Calculations on TiBi (P63/mmc) with r2SCAN yield a minimum titanium–bismuth bond distance d_min of 2.89 angstrom.
Calculations on Ag₂Au₂In (C2/c, #15) with r2SCAN yield an unscreened plasma frequency of 6.99 eV, a square root of the mean-square Fermi velocity of 10.8 ×10⁵ m/s, a bulk resistivity × electron mean free path of 11.7 ×10⁻¹⁶ Ω m², a minimum plasma energy ħω_p of 6.47 eV, a largest intraband plasma frequency of 7.58 eV and an electrical resistivity times electron mean free path (ρ·λ) for transport along the best axis of 10.5 ×10⁻¹⁶ Ω m².
With r2SCAN+U, we obtain for Sr₃LaCr₂Mo₂O₁₂ (Pm, #6) a minimum molybdenum–oxygen bond distance d_min of 1.90 angstrom, a minimum chromium–oxygen bond distance d_min of 1.94 angstrom, a minimum lanthanum–oxygen bond distance d_min of 2.43 angstrom and a minimum strontium–oxygen bond distance d_min of 2.51 angstrom.
With r2SCAN+rVV10, we obtain for BaPd2Bi (Pmmn) a reflectance dip wavelength of 410 nm and a reflectance at the dip of 31 %.
With r2SCAN, we obtain for Hf₃Zn₂Ga₂ (Immm, #71) a calculated VBM–CBM gap of 0.0 eV.
Calculations on BiGa₂CrO₆ (C2/c, #15) with r2SCAN+U yield a gallium 4p occupation number per atom of 0.8, a VBM-referenced center of mass of the occupied Ga 4p partial DOS of -4.24 eV, a chromium 3d occupation number per atom of 4.0, a VBM-referenced center of mass of the occupied Cr 3d partial DOS of -2.08 eV, an oxygen 2p occupation number per atom of 5.0 and a VBM-referenced center of mass of the occupied O 2p partial DOS of -3.14 eV.
With r2SCAN, we obtain for Cd(SO2)2(AsF6)2 (Fdd2) a conduction-band effective mass along a of 3.3 m₀ and an electron effective mass along c of 13 m₀.
Calculations on SrCaGa₂Si₂ (P6₃/mmc, #194) with r2SCAN yield an imaginary part of the interband dielectric function at 3 eV of 13 and an imaginary part of the interband dielectric function at 5 eV of 7.4.
With r2SCAN, we obtain for ZrP₂O₇ (Pnnm, #58) a m_e* along b of 0.85 m₀, an electron effective mass along c of 0.90 m₀ and a conduction-band effective mass along a of 1.4 m₀.
With r2SCAN, we obtain for Sr2Pb2HoCu3O8 (P4/mmm) a ΔH_f of -1.9 eV atom⁻¹.
Calculations on MgPt2Zn (Cmmm) with r2SCAN yield a mean Bader effective charge Q_B of Mg of 1.63 e, a mean Bader effective charge Q_B of Pt of -1.12 e and a mean Bader effective charge Q_B of Zn of 0.61 e.
With r2SCAN+U, we obtain for Cs₂KFeOF₅ (I4mm, #107) a minimum iron–oxygen bond distance d_min of 1.66 angstrom, a minimum iron–fluorine bond distance d_min of 1.91 angstrom, a minimum potassium–fluorine bond distance d_min of 2.58 angstrom and a minimum cesium–fluorine bond distance d_min of 3.16 angstrom.
With r2SCAN+U, we obtain for CaFe₄O₆ (Cmcm, #63) a maximum integrated spin magnetization within an atomic sphere of 3.87 Bohr magnetons and an energy of the lowest competing magnetic order relative to the lowest altermagnetic order of -33 meV per magnetic atom.
With r2SCAN+rVV10, we obtain for Ac₂PbAt₂ (R-3m, #166) a mean atomic volume of 46 Å³ per atom.
With GW (G0W0 from r2SCAN), we obtain for BaAg₂SnS₄ (I222, #23) a quasi-particle pole strength at the valence band top of 0.77 and a QP weight at the CBM of 0.80.
Measurements on MnCoNiAl (alloy, Pm-3m) find a saturation moment per atom of 1.175 μB (5 K, magnetisation isotherm to 50 kOe). Calculations on MnCoNiAl (F-43m) with r2SCAN yield a net magnetization of 1.24 T and a spin polarization of the density of states at the Fermi level of 100 %.
Calculations on tetragonal YOCl with r2SCAN yield a mean Bader effective charge Q_B of Y of 2.22 e, a mean Bader effective charge Q_B of O of -1.41 e and a mean Bader effective charge Q_B of Cl of -0.81 e.
Calculations on LaSn₂Te₄ (Cmcm, #63) with r2SCAN+rVV10 yield a mean atomic volume of 33 Å³ per atom.
In the lab, BaBi4Ti4O15 (phase not stated) shows a band gap of 3.3 eV (powder). Calculations on tetragonal BaBi₄Ti₄O₁₅ with HSE06 yield a calculated VBM–CBM gap of 3.1 eV.
Calculations on Zr₂Pd₂InBi (I-42d, #122) with r2SCAN yield a linear pressure coefficient of E_g of 5.4 meV/GPa, a calculated slope of E_g versus the natural logarithm of volume of -0.64 eV, a calculated volume deformation potential of the minimum direct band gap of -0.64 eV and a hydrostatic bulk modulus of 118 GPa.
Calculations on GdLuS₃ (Cmcm, #63) with HSE06 yield a calculated VBM–CBM gap of 1.4 eV.
With HSE06, we obtain for NiMn₃(PO₄)₄ (Pm, #6) a highest Mn on-site moment magnitude within atom-centered spheres of 3.29 Bohr magnetons and a highest Ni on-site moment magnitude within atom-centered spheres of 1.66 Bohr magnetons.
With r2SCAN, we obtain for Sr₂Ir₂O₇ (Fd-3m, #227) a strontium 4d density of states at the Fermi energy per eV per strontium atom of 0.067, an iridium 5d density of states at the Fermi energy per eV per iridium atom of 1.04 and an oxygen 2p density of states at the Fermi energy per eV per oxygen atom of 0.50.
With HSE06, we obtain for Ba₂SiSe₃S (P2₁/m, #11) a calculated VBM–CBM gap of 3.4 eV.